Simulation summary

formula  space group  method  result  measured
AuSe  C2/m  GGA-PBE  mean atomic volume 28.3 A^3/atom  volume 23.02 Å³/atom (diffraction)
akimotoite (magnesium metasilicate)  -  optB88-vdW  B0 197 GPa  bulk modulus 212 GPa (ilmenite, 300 K)